Computed values

Ir2Ni6GeSi7 (Pm), ε_biax = +1% in the (001) plane by DFT (r2SCAN) -> calculated band gap 0.00 eV
MgZn5O6 (Cm), uniaxially strained by -3% along [100], zero transverse strain by DFT (r2SCAN) -> calculated band gap 1.69 eV
AlTaO4 (P-4m2), at 16 GPa by AM05 -> calculated band gap 3.07 eV
GaScAl2O6 (Pmma), Pmma order with 67% unlike pairs by HSEsol -> calculated band gap 3.93 eV
Sb2As2Se3Te3 (Pm), +2.4% [100] uniaxial strain by HSE06@PBE -> calculated band gap 0.38 eV
Al2TeSe, sheet by GLLB-SC -> calculated band gap 2.58 eV
Sn2GeSi (P-4m2) by BLYP -> calculated band gap 0.00 eV
In3GaP4 (P-4m2), -0.8% biaxial strain in the (001) plane by HSE06@PBE -> calculated band gap 1.33 eV; vs experimental value: In0.75Ga0.25P (P63mc): band gap = 1.6 eV (nanostructure, 10 K, photoluminescence assigned to band-to-band emission)